crystal & symmetry & system & theory & remark & result & measured \\
\hline
AuPd5As & P4/mmm, tetragonal & - & PBEsol & - & density of states N(E) averaged over approximately EF ± 0.2 eV 0.474 states/eV per atom; Voigt–Reuss–Hill shear modulus 55.12 GPa; Young's modulus E in the Hill approximation 150.2 GPa; C11 233.7 GPa; C12 159.7 GPa; C13 151.0 GPa & - \\
Ba2CaWO6 & C2/m & -2% uniaxial strain along [001] & HSE06 & - & computed band gap Eg 4.34 eV & unstrained Ba2CaWO6 (I4/m): band gap 3.6 eV (powder, diffuse reflectance) \\
Ca3CdF8 & Pm-3m & - & r2SCAN & - & cell volume per atom 13.3 Å3/atom & - \\
HgIn2Te3Se & Cm, monoclinic & - & HSE06 & - & theoretical density 6.112 g/cc; avg. NN distance rNN 2.721 Å; a 8.795 Å; lattice parameter b 8.661 Å; c lattice constant 6.366 Å; interaxial angle β in the conventional cell 91.66 ° & - \\
ordered Ti0.5Zr0.5S0.5Se1.5 & P3m1, trigonal & - & BEEF-vdW & - & cell volume per atom 25.3 Å3/atom & - \\
TaIrRhZn & I-4m2, tetragonal & - & PBEsol & - & C13 228.3 GPa; C33 359.3 GPa; C44 128.8 GPa; Poisson's ratio (Voigt–Reuss–Hill average) 0.331; polycrystalline longitudinal sound velocity 5.022 km s⁻¹; aggregate shear-wave velocity VS 2.525 km s⁻¹ & - \\
AlBN2 & Cm & +1% biaxial strain in the (010) plane & LDA & - & computed min. direct gap 2.896 eV & - \\
RbAgSe & P4/nmm, tetragonal & - & r2SCAN & - & cell volume per atom 28.3 Å3/atom & - \\
Hf2ZrVN2 & Pm & - & SevenNet-l3i5 (machine-learned potential) & - & Voigt–Reuss–Hill shear modulus 64.88 GPa; Young's modulus E in the Hill approximation 175.2 GPa; Poisson's ratio (Voigt–Reuss–Hill average) 0.350; polycrystalline longitudinal sound velocity 5.259 km s⁻¹; aggregate shear-wave velocity VS 2.525 km s⁻¹; Debye temperature (elastic) 347.9 K & - \\
TaMn4Os & F-43m, cubic & - & PBEsol+DMFT & - & maximum dynamically screened moment of a d shell in the paramagnetic state 0.458 Bohr magnetons; largest instantaneous d-shell magnetic moment 2.057 Bohr magnetons; m*/m_band 1.426 & - \\
CoPd3 & P4/mmm, tetragonal & - & r2SCAN & - & density of states N(E) averaged over approximately EF ± 0.2 eV 0.943 states/eV per atom; spin polarisation in the vicinity of the Fermi level -61.73 %; highest spin magnetic moment among all atomic sites 2.239 Bohr magnetons & CoPd3 (phase not stated): ordered moment 1.92 μB (for Co, neutron diffraction) \\
InB4N3As2 & R3m & - & PBEsol & - & E_form 0.07 eV per atom & - \\
Ba3Zn2P4 & C2/m, monoclinic & - & PBEsol & - & E_form -0.88 eV per atom & - \\
ordered CaIn2Si1.5Ge0.5 & Cm, monoclinic & - & PBEsol & - & theoretical density 4.852 g/cc; avg. NN distance rNN 2.737 Å; a 16.16 Å; lattice parameter b 4.400 Å; c lattice constant 7.588 Å; interaxial angle β in the conventional cell 118.0 ° & - \\
Y2Ag2Te & P-6m2, hexagonal & with the lattice vectors of Y2Cu2Te & HSE06 & - & computed band gap Eg 0.00 eV & - \\
MgPtSn & F-43m & - & MS-PBEl & - & cell volume per atom 20.8 Å3/atom & - \\
Hf3SnO8 & P-43m & - & r2SCAN & - & cell volume per atom 11.1 Å3/atom & - \\
BeZn3Se2Te2 & Pmm2, orthorhombic & external pressure of 4.5 GPa & HISS+SOC & - & computed band gap Eg 2.70 eV & - \\
YMnPb & P63/mmc, hexagonal & with the lattice vectors of ScMnPb & PBEsol+SOC & - & magnetic moment per atom 0.96 μB per atom & - \\
Rb3WO3F3 & R3, rhombohedral & - & optB88-vdW & - & electron effective mass 2.75 m_0 & - \\
NbSe2 & P63/mmc, hexagonal & - & LDA & - & density of states N(E) averaged over approximately EF ± 0.4 eV 0.630 states/eV per atom & - \\
Li5PTe & P4/mmm & - & r2SCAN & - & theoretical density 2.674 g/cc; avg. NN distance rNN 2.677 Å; a 4.303 Å; c lattice constant 6.481 Å; average of the 8 shortest interatomic distances from the Te site 2.717 Å & - \\
Ni2Ga2Al & P-3m1, trigonal & - & HSE12 & - & cell volume per atom 13.5 Å3/atom & - \\
In2Al2P3Sb & R3m & - & r2SCAN & without LO-TO splitting & highest phonon wavenumber at q = 0 (without LO–TO splitting) 436 cm^-1 & - \\